- GdYCo4B4 [P4/mmm]: r2SCAN G 110.5 GPa, Young's modulus 267 GPa
- Sr2GeTcO6 [P21/c]: r2SCAN formation energy per atom -2.42 eV per atom
- Ba2Sr3Cl9 [C2]: r2SCAN D_calc 3.18 g/cm^3, signed distance to the hull of all other phases (positive above) 43 meV atom⁻¹, atomisation energy per atom 4.26 eV per atom
- C2N2S2 [P21212]: r2SCAN+D4 formation energy per atom 0.56 eV per atom
- Hg9O6Br2 [P-1]: r2SCAN+D4 volume 20.1 Å3/atom
- Zr2ZnGa7 [Pmmm]: PBE G 27 GPa, Young's modulus 74 GPa
- Sr2Cu(PO4)2 [C2/m]: r2SCAN volume 14.2 Å3/atom
- Sc2Ni2Ge [P4/mbm]: r2SCAN formation energy per atom -0.57 eV per atom
- Ca2MnCo3Si4 [C222]: r2SCAN formation energy per atom -0.49 eV per atom
- KSrAs [P4/nmm]: r2SCAN ε∞ (r2SCAN) 5.27
- LuWN3 [R3c], gap: HSE06, wavelength: 589, thickness: 500: r2SCAN+rVV10 with independent particles and HSE06's gap, where absorption reaches 1 per μm (remark: by direct transitions alone, 0.11 eV above the indirect gap) E(α = 1 μm⁻¹) 2.62 eV
- Cu2BeSiTe4 [I-42m]: r2SCAN volume 25.1 Å3/atom
- NaSrCu2F7 [C2/c]: r2SCAN maximal altermagnetic spin-splitting energy 0.15 eV, mean altermagnetic band splitting 0.030 eV, stabilization energy of the best altermagnetic state over the best non-altermagnetic state 2.2 meV per magnetic atom
- Li4AgF5 [R-3m]: HSE06 calculated band gap 3.73 eV
- MgGe2F6 [Pnnm]: PBE D_calc 2.58 g/cm^3, signed distance to the hull of all other phases (positive above) -23 meV atom⁻¹, atomisation energy per atom 4.36 eV per atom
- Fe2IrH [P-3m1]: r2SCAN with spin-orbit coupling in second variation orbital magnetic moment of the most magnetic atom (r2SCAN) 0.087 μB
- La3Ga4Cl [I4/mcm]: PBE volume 24.2 Å3/atom; vs experiment: volume = 23.85 Å³/atom (293 K, diffraction)
- Ra5Ag2O9 [I4/mmm]: r2SCAN (remark: the magnetic order is undecided) largest atom-resolved magnetic moment 0.07 μB, μ0M 0.00 T, unsigned degree of spin polarisation at EF 27 %, ferromagnetic stabilization energy relative to the lowest competing magnetic order 1 meV per magnetic atom
- gamma-indium sesquiselenide [P61]: a fit to the RPA's screening (on r2SCAN's bands) range-separation parameter of the model dielectric function 1.17 Å⁻¹
- Ti3HgB2F2 [P3m1]: r2SCAN+rVV10 (remark: the magnetic order is undecided) largest atom-resolved magnetic moment 0.97 μB, μ0M 0.21 T, unsigned degree of spin polarisation at EF 28 %, ferromagnetic stabilization energy relative to the lowest competing magnetic order 0.0 meV per magnetic atom
- PdAsSe [P213]: r2SCAN D_calc 7.46 g/cm^3, signed distance to the hull of all other phases (positive above) -48 meV atom⁻¹, atomisation energy per atom 3.55 eV per atom, density of states at the Fermi energy 0.52 per eV per atom; vs experiment: PdAsSe (kalungaite, Pa-3): density = 7.59 g/cm³ (calculated from X-ray cell, natural mineral)
- (H3O)Na2(HSO4)(SO4)·H2O [P1]: r2SCAN formation energy per atom -1.43 eV per atom; vs experiment: NaHSO4(H2O) (monoclinic, Cc): formation enthalpy = -339.2 kcal/mol
- NpGa2 [I41/amd]: r2SCAN largest atom-resolved magnetic moment 3.83 μB, μ0M 0.00 T, unsigned degree of spin polarisation at EF 0.0 %, ferromagnetic stabilization energy relative to the lowest competing magnetic order -15 meV per magnetic atom; vs experiment: NpGa2 (P6/mmm): ordered moment = 2.39 μB (for Np, Mössbauer spectroscopy and magnetization)
- HfAsTe [Immm]: r2SCAN magnetic moment 0.00 μB per atom